Calculated properties

According to DFT (PBEsol), HfSiGe2O8 (space group P2/m) (remark: without LO-TO splitting) has a highest Γ-point phonon frequency of 844 1/cm.

At the HSE06 hybrid DFT level, Hf3VC4 (space group Pm-3m) shows a compression modulus of 257 GPa.

According to r2SCAN meta-GGA, Mg4CuAl (space group I422) has a mean atomic volume of 19.3 Å³ per atom.

According to DFT-LDA, Zr3InB (space group Pm-3m) has a lowest optical phonon frequency at Γ (imaginary shown as negative) of 123.3 1/cm.

According to MS1, CuPtF6 (space group R-3) (+1% uniaxial strain along [0001]) has a magnetization M of 0.12 Bohr magnetons per atom.

According to WC, ordered Mg0.5Zn0.5Hf0.5Ti0.5N2 (space group P2/m) ((001) in-plane biaxial strain of +2.4%, no out-of-plane cell relaxation) has a calculated lowest direct band-gap energy E_dir of 0.799 eV.

At the r2SCAN meta-GGA level, Rb5TlC2O6F2 (space group Pm) shows a mean atomic volume of 18.6 Å³ per atom.

According to optB88-vdW, ZrSn2S5Se (space group P3m1) has a mean atomic volume of 23.7 Å³ per atom.

According to optB88-vdW, double perovskite Ba2ScNbO6 (space group Fm-3m) has a calculated bandgap energy of 2.61 eV.

According to r2SCAN+rVV10, Heusler Co2MnSb (space group Fm-3m) (at 1.5 GPa) has a density of electronic states g(E) within roughly 0.2 eV on either side of the Fermi level of 0.193 states/eV per atom, a mean magnitude of the group velocity on the Fermi surface of 8.284 10⁵ m/s, a spin polarization ratio near the Fermi energy of 99.86 % and a maximum local spin moment of 3.629 μB.

At the HSE06 hybrid DFT level, Sc3CoAl3Ge2 (space group P-62m) (biaxially strained by +1% in the (10-10) plane) shows a calculated bandgap energy of 0.00 eV.

At the GFN1-xTB (tight binding) level, alpha-Sn (space group Fd-3m) (uniaxially strained by +1.6% along [001]) shows a mean atomic volume of 34.5 Å³ per atom. When unstrained Sn (Fd-3m) is measured, the volume is 34.19 Å³/atom (diffraction).

According to PBE0@PBE, LiSrAs (space group P-6m2) (in the LiBaAs lattice) has a calculated lowest direct band-gap energy E_dir of 2.010 eV.

According to DFT (PBEsol), zinc-blende CdTe (space group F-43m) (+1% uniaxial strain along [111], other dimensions held) has a calculated lowest direct band-gap energy E_dir of 0.576 eV. Experimentally, unstrained CdTe (F-43m) has a band gap of 1.49 eV (300 K).

According to DFT-LDA, TiSHI (space group R3m) has a formation energy per atom of -1.09 eV/atom.

At the DFT (PBEsol) level, Cd4ZnSe5 (space group I-4m2) shows a mean atomic volume of 26.9 Å³ per atom.

At the HSE06 hybrid DFT level, 2H-SiC ((11-20) in-plane biaxial strain of +1.5%, no out-of-plane cell relaxation) shows a calculated lowest direct band-gap energy E_dir of 5.046 eV. Experiment gives unstrained SiC (3C, F-43m) a smallest direct gap of 6.0 eV (298 K).

At the DFT (PBEsol) level, KTlTeSe4 (space group Cm) shows a mean atomic volume of 28.6 Å³ per atom.

According to HSE06 hybrid DFT, Ti2PdTe3Se3 (space group R3) has a calculated bandgap energy of 0.36 eV.

At the rev-vdW-DF2 level, TlNaCdO2 (space group C2/m) (remark: doubtful: it includes the strain energy of another functional's geometry) shows a formation energy per atom of -1.02 eV/atom.

At the MACE-MPA-0 (machine-learned potential) level, ordered Ge0.7Si0.3 (space group R3m) (biaxially strained by +2.4% in the (11-20) plane) shows an E_strained − E_unstrained of 12.03 meV per atom and an average of the two in-plane principal stresses (tension taken as positive) of 3.444 GPa.

According to DFT-LDA, BP (space group P4_2/mnm) has a mean atomic volume of 11.9 Å³ per atom. As measured, BP (F-43m) has a volume of 11.68 Å³/atom (diffraction).

At the vdW-DF-cx level, ordered Mg0.6Cd0.2Hg0.2Se0.2Te0.8 (space group Cm) shows a formation energy per atom of -0.64 eV/atom.

At the DFT (PBEsol) level, Ga2S2Te (space group I4_1md) (uniaxially strained by +1.5% along [100]) (remark: without LO-TO splitting) shows a highest Γ-point phonon frequency of 375 1/cm.

At the MACE-MPA-0 (machine-learned potential) level, β-MoB (biaxially strained by -0.8% in the (001) plane) shows a mean atomic volume of 10.3 Å³ per atom. In the lab, unstrained MoB (I41/amd) shows a volume of 10.23 Å³/atom (diffraction).

According to r2SCAN meta-GGA, Mg2Ag4Si2Se5S3 (space group P1) has a compression modulus of 53 GPa.

According to MACE-MPA-0+D3(BJ) (machine-learned potential), Cs2NaSbSe4 (space group I-42m) (remark: without LO-TO splitting) has a highest Γ-point phonon frequency of 230 1/cm.

According to r2SCAN meta-GGA, V3B4 (space group Immm) (uniaxially strained by -2% along [100]) has a maximum first-shell V–neighbour separation r_max of 2.361 Å and a mean transverse strain ε_trans of 0.361 %.

At the HSE06 hybrid DFT level, BaLiSi (space group P6_3/mmc) shows a mean atomic volume of 29.1 Å³ per atom.

According to HSE06 hybrid DFT, NaAgHgGeSSe3 (space group P1) (biaxially strained by +2% in the (010) plane) has a calculated bandgap energy of 1.14 eV.

At the HSE06 hybrid DFT level, FeCoTe2 (space group P-3m1) shows a density of electronic states g(E) within roughly 0.4 eV on either side of the Fermi level of 0.489 states/eV per atom.

According to DFT (PBEsol), Ba2NaO3 (space group Immm) has a density of electronic states g(E) within roughly 0.2 eV on either side of the Fermi level of 1.536 states/eV per atom, a GH of 20.19 GPa, an E_VRH of 54.76 GPa, a VRH Poisson's ratio of 0.356, a longitudinal acoustic velocity (polycrystalline average) of 4.116 km/s and a transverse sound velocity vt of the polycrystalline aggregate of 1.948 km/s.